Simulation summary

Within GGA-PBEsol, an ultrathin sheet of In1 Se1 (under an in-plane biaxial strain of +2%) is found to have a computed lowest direct band-gap energy E_dir of 1.983 eV. Ga1 In1 S2 (space group P63mc, #186) was studied in PET-OMat-S+D3(BJ) (machine-learned potential), where its mean atomic volume equals 23.8 A^3/atom. C5 Hf1 Si5 Sn1 (space group P3m1, #156) was studied in rev-vdW-DF2, where its mean atomic volume equals 12.7 A^3/atom. S1 Se1 Te1 Zn3 (space group P3m1, #156) was studied in PBE+D3(BJ), where its hole effective mass (harmonic mean over directions) equals 0.234 m₀. Within GGA-PBE, Fe3 Mo5 Zr4 (space group C2/m, #12) is found to have a formation energy from the elements of -0.13 eV/atom. Ag2 H1 (space group P-3m1, #164) was studied in r²SCAN, where its electronic DOS in a window of about ±0.2 eV centered on the Fermi energy equals 0.121 states/eV per atom. Within r²SCAN, O3 Ti1 V1 (space group R3c, #161) is found to have a unit cell dimension a of 5.035 Å, a unit cell dimension c of 14.04 Å, a density ρ of 4.745 g/cm³, an average nearest-neighbor distance of 1.952 Å, a shortest O–neighbor distance in the first coordination shell of 1.930 Å and a distance from O to its farthest first-shell neighbor of 2.101 Å. Within PBE+U, Al1 Eu10 Ga3 Ru6 (space group R3, #146) is found to have a formation energy from the elements of -0.03 eV/atom. Within PET-OMat-S (machine-learned potential), Pt1 Ru1 S4 (space group Cmmm, #65) is found to have a min. optical phonon freq. at Γ (imag. as negative) of -143.0 cm^-1. Within GGA-PBE, γ′-TaCo3 is found to have an elastic modulus C44 of 174.9 GPa, a ν (Hill average) of 0.270, a polycrystalline longitudinal elastic wave velocity vl of 5.921 km/s, an isotropic aggregate VS of 3.324 km/s and an elastic-constant Debye temperature TD of 481.4 K. Sb4SeTe5 (space group P1) was studied in SevenNet-0+D3(BJ) (machine-learned potential) (remark: without LO-TO splitting), where its top zone-centre optical mode equals 169 cm^-1. C1 Ge4 Si3 Sn2 (space group Imm2, #44) (ε_biax = -1% in the (001) plane) was studied in vdW-DF, where its electronic DOS in a window of about ±0.2 eV centered on the Fermi energy equals 0.100 states/eV per atom, its total energy per atom referenced to zero strain equals 1.654 meV atom⁻¹ and its mean biaxial stress (tension positive) equals -1.130 GPa. Zn4SeTe3 (space group Pmm2) was studied in GGA-PBEsol, where its formation energy from the elements equals -0.45 eV/atom. C14 TiMn2 (ε_biax = -1% in the (0001) plane) was studied in GGA-PBE, where its electronic DOS in a window of about ±0.4 eV centered on the Fermi energy equals 1.307 states/eV per atom, its total energy per atom referenced to zero strain equals 2.801 meV atom⁻¹ and its mean biaxial stress (tension positive) equals -3.588 GPa. Mo1 S4 W1 (space group R3m, #160) was studied in r2SCAN+rVV10, where its conduction-band effective mass equals 0.60 m₀. Within GGA-PBEsol, Al1 O6 Sn2 Ta1 (space group P4/mmm, #123) is found to have a computed lowest direct band-gap energy E_dir of 1.047 eV. ZrTiVN3 (space group P3m1) (-0.8% uniaxial strain along [1-100]) was studied in LDA, where its computed E_gap equals 0.00 eV. Within MACE-MPA-0+D3(BJ) (machine-learned potential), Al1 Ga1 Sb2 (space group Cm, #8) is found to have a min. optical phonon freq. at Γ (imag. as negative) of 41.20 cm^-1. Cd1 O6 Si2 Sn1 (space group C2/c, #15) (ε_biax = -1.2% in the (001) plane) was studied in GGA-PBEsol (remark: doubtful), where its conduction-band effective mass equals 2.18 m₀. Within GGA-PBE, Au2 Ge2 Te5 (space group P-3m1, #164) is found to have a formation energy from the elements of -0.05 eV/atom. Within GGA-PBE, Ge1 P1 Sb1 Zn2 (space group P4mm, #99) is found to have an electronic DOS in a window of about ±0.2 eV centered on the Fermi energy of 0.329 states/eV per atom. In1 S1 (space group P-6m2, #187) was studied in HSE06@PBE, where its computed E_gap equals 1.45 eV. In experiments on In1 S1 (β, orthorhombic, Pnnm), the band gap is 2.07 eV (indirect). Within EAM (force field), Ag1 Al2 Co1 (space group P3m1, #156) (remark: doubtful: it relaxed to a cell whose proportions differ from the given one's by over 8%) is found to have a mean atomic volume of 15.4 A^3/atom. Fe1 O6 Sr2 Ta1 (space group P4/mmm, #123) was studied in GGA-PBE, where its magnetization M equals 0.39 μ_B/atom. Na4TeO5 (space group P-1) (+2.4% biaxial strain in the (001) plane) was studied in MACE-MPA-0 (machine-learned potential), where its mean atomic volume equals 13.5 A^3/atom. As measured, unstrained Na4TeO5 (P-1) has a volume of 11.88 Å³/atom (diffraction). Within PET-OMAD-S (machine-learned potential), Pb1 Si1 Sn2 (space group P3m1, #156) is found to have a mean atomic volume of 32.1 A^3/atom. Within WC, TiVO4 (space group Cmmm) is found to have an electronic DOS in a window of about ±0.2 eV centered on the Fermi energy of 0.483 states/eV per atom, a spin polarisation of the electronic states near the Fermi level of 99.05 % and a largest on-site spin moment of 0.843 μB. Within GGA-PBE, Al4 La1 (space group I4/mmm, #139) (using the SrAl4 cell parameters) is found to have an electronic DOS in a window of about ±0.2 eV centered on the Fermi energy of 0.529 states/eV per atom, a Drude plasma energy ħω_p averaged over directions of 4.873 eV, an ab-plane unscreened plasma frequency of 4.739 eV, a Drude plasma frequency for light polarized along c of 5.130 eV, a product of resistivity and electron mean free path, averaged over directions of 13.63 10⁻¹⁶ Ω m² and a (ρλ)_ab of 15.59 10⁻¹⁶ Ω m². 4H-Ge (space group P63/mmc, #194) (ε_biax = +1% in the (0001) plane) was studied in HSE (remark: doubtful: the step to a band edge, which was taken from another method's bands, may not hold here), where its computed lowest direct band-gap energy E_dir equals 0.263 eV. An ultrathin sheet of Bi2 Te4 Zn1 was studied in GGA-PBE, where its electron affinity (EA) equals 4.46 eV. Si1 Ta2 V3 (space group P63/mmc, #194) was studied in GGA-PBE, where its largest on-site spin moment equals 0.000 μB. Si2N2O (space group Cmc21) (+2% biaxial strain in the (001) plane) was studied in HSE06@PBE, where its computed lowest direct band-gap energy E_dir equals 6.224 eV.